DFT results

## Cl6Fr2Ti in Fm-3m, No. 225
PBEsol results
V/N: 30.8 Å³ per atom

## NaNbS2 in P63/mmc, No. 194, on the lattice of NaNbSe2
HSE06@PBE results
calculated minimum direct band gap: 1.407 eV

## AuCa2CuGa in Cm, No. 8
HSE12s results
V/N: 22.5 Å³ per atom

## AsNi2SiY in Fmm2, No. 42
PBEsol+DMFT results
largest long-lived d-shell local moment in the paramagnetic state: 0.054 μ_B
instantaneous d-shell moment (maximum over sites): 0.967 μ_B
m*/m_band: 1.169

## Pd2SnTi in P4/mmm, No. 123
PBEsol results
V/N: 16.7 Å³ per atom

## Ge6Nb2Ta in C222, No. 21
PBEsol results
elastic Debye temperature θD: 465.0 K

## CaYAuTe3 in Cmcm
BEEF-vdW results
V/N: 30.2 Å³ per atom

## ZrTiSi in Fmmm
HSE06 results
V/N: 17.2 Å³ per atom

## rock salt HfN in Fm-3m, No. 225, -1.2% uniaxial strain along [111]
OFR2 results
electronic DOS in a window of about ±0.2 eV centered on the Fermi energy: 0.295 states/eV per atom
⟨vF⟩: 10.97 10⁵ m/s
strain energy per atom: 1.892 meV atom⁻¹
uniaxial stress σ (positive in tension): -4.270 GPa

## Ta2V3W in R-3m
PBEsol results
lowest Γ-point phonon frequency excluding acoustic modes (imaginary reported as negative): 138.3 cm-1
phonon resistivity ρph perpendicular to c at T = 300 K: 17.38 μΩ-cm
phonon-limited electrical resistivity ρc at 300 K: 13.17 μΩ-cm
λe-ph: 0.166
electronic MFP λe (T = 300 K): 16.32 nm

## B4Mo3 in Immm, No. 71, on the lattice of Ta3B4
r2SCAN results
lowest Γ-point phonon frequency excluding acoustic modes (imaginary reported as negative): -65.63 cm-1

## In2Te5(I)
mTASK results
average electron effective mass: 0.41 m₀

## Si5Sn in Imm2, No. 44
PET-OMAD-S (machine-learned potential) results
V/N: 22.0 Å³ per atom

## B2Rh3Sc in P6/mmm, No. 191, +1.5% shear strain between [0001] and [1-100]
r2SCAN results
electronic DOS in a window of about ±0.2 eV centered on the Fermi energy: 0.392 states/eV per atom
strain energy per atom: 0.995 meV atom⁻¹
τ: 1.696 GPa

## Cd2Zn2S3Te in R3m
MACE-MPA-0 (machine-learned potential) results
C44: 12.92 GPa
VRH Poisson's ratio: 0.342
polycrystalline longitudinal sound velocity: 3.779 km s⁻¹
polycrystalline transverse sound velocity: 1.851 km s⁻¹
elastic Debye temperature θD: 210.9 K

## F6KLaPb in P3, No. 143
r2SCANh results
V/N: 15.5 Å³ per atom

## PtSSi in Pca21, No. 29
PET-MAD-S 1.6 (machine-learned potential) results
enthalpy of formation: -0.84 eV per atom

## BiBrCa4Te2 in I4/mmm, No. 139, at 0.5 GPa
PBEsol0 results
calculated band gap: 2.27 eV

## ordered GeAs0.25P0.75 in I4mm, No. 107
HSE06 results
lowest Γ-point phonon frequency excluding acoustic modes (imaginary reported as negative): 78.11 cm-1

## Co2Si3Ta in P-4m2, No. 115
optB86b-vdW results
remark: without LO-TO splitting
highest optical phonon frequency at Γ: 369 cm-1

## BiO8Sb3 in C2, No. 5, +3% biaxial strain in the (001) plane
MS1 results
V/N: 13.7 Å³ per atom

## AuCuNi2 in P4/mmm, No. 123
r2SCAN-L results
enthalpy of formation: 0.09 eV per atom

## Ca3PbF8 in Pm-3m, +1.6% biaxial strain in the (001) plane, other dimensions held
r2SCAN results
strain energy per atom: 4.509 meV atom⁻¹
average in-plane stress (σxx + σyy)/2 (tensile > 0): 3.030 GPa

## CoCu2 in P-3m1, No. 164
LDA results
magnetic moment: 0.42 μB/atom

## PbZn4Te5 in Imm2
r2SCAN results
hole effective mass mh* harmonically averaged over directions: 0.517 m₀

## Mo3S6Se2Sn in P3m1, No. 156
LDA results
remark: doubtful: it includes the strain energy of another functional's geometry
enthalpy of formation: -0.71 eV per atom

## CdHg2Zn3Te6 in P3m1
PBEsol results
remark: doubtful: the gap is so narrow that the bands may be crossed or inverted
calculated minimum direct band gap: 0.030 eV

## LaSSeY in Cm, No. 8
r2SCAN results
lattice parameter a: 7.067 Å
b-axis length: 4.081 Å
unit-cell edge length c: 7.240 Å
volumetric mass density: 5.699 g/cm³
average nearest-neighbour interatomic distance: 2.831 Å
mean bond length at the Y site for 6-fold coordination: 2.835 Å

## ordered Cd0.2Zn0.8Te in P3m1, No. 156
SOGGA results
V/N: 28.8 Å³ per atom

## MoO4Zn in I41/a, No. 88
rVV10 results
calculated minimum direct band gap: 1.850 eV
observed: MoO4Zn (P2/c): band gap 3.17 eV (powder, diffuse reflectance)

## NbTiZn2 in P4/mmm, No. 123, -2% uniaxial strain along [100]
PBEsol+SOC results
electronic DOS in a window of about ±0.2 eV centered on the Fermi energy: 0.698 states/eV per atom
⟨vF⟩: 3.790 10⁵ m/s

## ordered K0.5Rb0.5AlO2 in I-4, No. 82
r2SCAN+D3(BJ) results
ε(0): 8.4